Simulation summary

According to HSEsol, an atomically thin sheet of Cd₂PCl (in-plane uniaxial ε = +2.4%, ⊥ shortest lattice translation, other dimensions kept constant) (remark: doubtful) has an ionization potential of 5.1 eV.
In the lab, unstrained SrMnBi2 (I4/mmm) shows a volume of 30.32 Å³/atom (diffraction). According to PBEsol, tetragonal SrMnBi₂ (I-4m2) (+2.25% [110] uniaxial strain) has a volume of 29 Å³/atom.
At the LDA level, orthorhombic InAl₂BN₄ (Amm2) shows a calculated band gap of 0.5 eV.
At the r2SCAN level, Cu3PS4 (Pm) (+1.6% biaxial strain in the (001) plane) shows a density of states within about 0.2 eV of the Fermi level of 0.408 states/eV per atom, an energy relative to the unstrained cell of 4.128 meV/atom and a mean in-plane stress, positive in tension of 2.439 GPa.
According to SevenNet-0 (machine-learned potential), hexagonal Si₃Sb₄ (P6₃/m) has a volume of 32 Å³/atom.
According to PBE, cubic SnGe₅N₈ (F-43m) (uniaxial strain ∥ [001]: +1.6%, transverse dimensions constant) has a mean distance to the nearest neighbour of 1.994 Å, a shortest distance from Sn to its first shell of neighbours of 2.051 Å and a longest distance from Sn to its first shell of neighbours of 2.051 Å.
At the PBE level, cubic Sr₂MgReS₆ (Fm-3m) (Fm-3m starting geometry) shows a volume of 22 Å³/atom.
According to PBEsol, rhombohedral CdZnSe₂ (R3m) ((0001)-plane biaxial strain: +4.5%) (remark: without LO-TO splitting) has a highest zone-center phonon of 208 cm-1.
Measurements on unstrained InGaP2 (R3m) find a band gap of 1.8 eV (spontaneously ordered sample, approximate value). At the GW (G₀W₀@PBEsol) level, CuPt-ordered InGaP2 (R3m) (+2% biaxial strain in the (0001) plane) shows a calculated smallest direct gap of 0.866 eV.
According to PET-OMAD-S (machine-learned potential), an atomically thin sheet of ScBiSe₂Te has a lowest optical phonon at the zone centre (negative if imaginary) of 43.30 cm⁻¹.
According to PBEsol, monoclinic YSc₄In₃N₈ (Pm) ((001)-plane biaxial strain: +1%) has a volume of 12 Å³/atom.
At the PBEsol level, VNbO4 (Cmmm) (+0.5% biaxial strain in the (001) plane) shows a volume of 11 Å³/atom.
According to rVV10, orthorhombic InBNP (Amm2) has a volume of 18 Å³/atom.
At the MACE-MPA-0 (machine-learned potential) level, InGaO2 (P63/mmc) shows a formation energy of -1.5 eV/atom.
As measured, Ga3AlN4 (alloy, P63mc) has a band gap of 3.95 eV (film, 106 nm, 300 K, spectroscopic ellipsometry). At the BLYP+D3 level, trigonal Ga₃AlN₄ (P3m1) ((10-10)-plane biaxial strain: -0.5%) shows a calculated band gap of 2.6 eV.
According to MACE-MPA-0 (machine-learned potential), Pb3SeTe2 (C2/c) has an energy relative to the Immm order of 0.459 meV/atom.